orthorhombic copper germanate by r²SCAN+U+rVV10 -> largest atomic moment 0.73 μB, magnetisation 0.00 T, lead of parallel spins over the best other order -14 meV per magnetic atom
larnite (C2S) by DFT-HSE06 -> computed least direct gap 6.65 eV
MoSeF7 (space group P21) by r²SCAN+U+rVV10 -> computed least direct gap 3.36 eV
Mo<sub>2</sub>O<sub>2</sub>BrCl<sub>5</sub> (space group Cm), double counting: following, bands: pbesol, kelvin: 600 by PBEsol+DMFT at 600 K, paramagnetic -> gap of the paramagnet by DMFT 0.3 eV, paramagnet's largest lasting local moment along one axis by DMFT 0.89 μB, largest instantaneous local moment along one axis by DMFT 1.74 μB
monoclinic copper(II) oxide by r²SCAN+U -> shear modulus 29 GPa, Young's modulus 80 GPa; vs lab value: shear modulus 47 GPa (polycrystal, measured elastic data extrapolated to full density), Young's modulus 125 GPa (polycrystal, measured elastic data extrapolated to full density)
K<sub>7</sub>Nb<sub>4</sub>Se<sub>12</sub> (space group P-62m) by r²SCAN+rVV10 -> volume 28.8 Å³/atom
BiMoO<sub>3</sub> (space group Fd-3m) by r²SCAN+rVV10 -> density 8.41 g/cm³, energy above competing phases 156 meV/atom, cohesive energy 5.04 eV/atom, states at Fermi level 0.18 per eV per atom
CsAgSn<sub>2</sub> (space group Fd-3m) by DFT-r2SCAN -> energy of formation -0.20 eV/atom
MgIBr (space group P3m1) by derived from diffusion Monte Carlo on cohesion (with LDA's fixed nodes) and from the RPA on formation and cohesion (on r²SCAN's orbitals) -> shortfall of the RPA's cohesive energy 0.17 eV per atom
MgVO<sub>2</sub> (space group R-3m) by r²SCANh -> computed least direct gap 3.35 eV, density 4.67 g/cm³
Li2Si2O5·10H2O (space group C2) by r²SCAN+rVV10 -> density 1.89 g/cm³, energy above competing phases 23 meV/atom, cohesive energy 4.08 eV/atom
CrO<sub>3</sub> (chromium(VI) oxide) (space group Ama2) by r²SCAN+rVV10 -> energy of formation -1.66 eV/atom; vs lab value: formation enthalpy -578 kJ/mol (298 K)
ScZnGe<sub>2</sub> (space group P4/nmm), without spin polarization by DFT-r2SCAN -> density 6.16 g/cm³, cohesive energy 3.75 eV/atom, states at Fermi level 0.372 per eV per atom
K3InAs2 (space group Ibam), start: HSE06 by GW (G0W0 from HSE06) -> computed band gap 1.71 eV
Fe<sub>6</sub>Si<sub>2</sub>B (space group P-62m), (21-31) surface plane by DFT-r2SCAN -> surface energy 2.37 J/m2
RaAg<sub>2</sub>Au<sub>4</sub> (space group Pnnm) by DFT-r2SCAN -> density 13.02 g/cm³, energy above competing phases 31 meV/atom, cohesive energy 3.32 eV/atom, states at Fermi level 0.29 per eV per atom
Mn<sub>16</sub>Be<sub>8</sub>AlSi<sub>23</sub> (space group P4mm), (1 0 0) surface plane, without spin polarization by DFT-r2SCAN -> surface energy 2.11 J/m2
ZnGa<sub>2</sub>S<sub>4</sub> (zinc thiogallate) (space group Fd-3m) by DFT-r2SCAN -> volume 18.6 Å³/atom
ScWCu2C (space group P3) by DFT-r2SCAN (remark: the magnetic order is undecided) -> net moment 0.03 μB/atom
GeIrO<sub>4</sub> (space group R-3m) by DFT-r2SCAN -> energy of formation -1.08 eV/atom
CrAgGe<sub>2</sub> (space group Amm2) by DFT-r2SCAN -> volume 18.9 Å³/atom
Ba<sub>8</sub>W<sub>8</sub>C<sub>15</sub> (space group P1) by r²SCAN+rVV10 (remark: the magnetic order is undecided) -> largest atomic moment 0.12 μB, magnetisation 0.00 T, size of the spin polarisation at Fermi level 13 %
Cu2GeO4 (space group C2/m) by r²SCAN+U -> energy of formation -1.19 eV/atom
ZrGe3 (space group Cmcm) by DFT-r2SCAN -> energy of formation -0.37 eV/atom